Calculated properties

AgGaTe2 (I-42d), at 2 GPa; HSE06; lattice constant a 6.292 Å; lattice constant c 11.97 Å; density 6.068 g/cm³; mean distance to the nearest neighbour 2.647 Å; shortest distance from Ag to its first shell of neighbours 2.754 Å; longest distance from Ag to its first shell of neighbours 2.754 Å [lab value: AgGaTe2 (chalcopyrite, I-42d) at ambient pressure: a = 6.29 Å (X-ray diffraction), density 6.08 g/cm³ (298 K)]
NaH6PO6 (P212121, No. 19), under 2.5 GPa pressure; r2SCAN; lattice constant a 6.163 Å; lattice constant b 7.015 Å; density 2.130 g/cm³; mean distance to the nearest neighbour 1.192 Å; shortest distance from Na to its first shell of neighbours 2.274 Å; longest distance from Na to its first shell of neighbours 2.384 Å [lab value: NaH6PO6 (orthorhombic, P212121) at ambient pressure: density 1.91 g/cm³ (298 K); NaH6PO6 (P212121): a = 6.606, b = 7.275, c = 11.384 Å (diffraction, on the paper's own axes)]
Sr2PtNiO6 (R-3, No. 148); PBEsol; lattice constant a 5.557 Å; lattice constant c 13.01 Å; density 7.516 g/cm³; mean distance to the nearest neighbour 2.039 Å
VMnIrRh (Pmmm, No. 47); PBEsol (remark: doubtful); lattice constant a 3.622 Å; lattice constant b 3.769 Å; lattice constant c 3.785 Å; density 12.89 g/cm³; mean distance to the nearest neighbour 2.614 Å